CuAl (P4/mmm) by DFT-PBEsol -> average volume per atom 13.0 Å³ per atom; vs measured: CuAl (C2/m): volume = 14.03 Å³/atom (diffraction)
Ag2CuSbS4 (I-42m) by DFT-r2SCAN -> average volume per atom 22.4 Å³ per atom
La4Zn2O (I4/mmm) by DFT-r2SCAN -> average volume per atom 27.0 Å³ per atom
InTaO4 (Cmmm), ε_biax = +4.5% in the (001) plane by DFT-HSE06 -> average volume per atom 13.2 Å³ per atom; vs measured: unstrained InTaO4 (P2/c): volume = 11.98 Å³/atom (diffraction)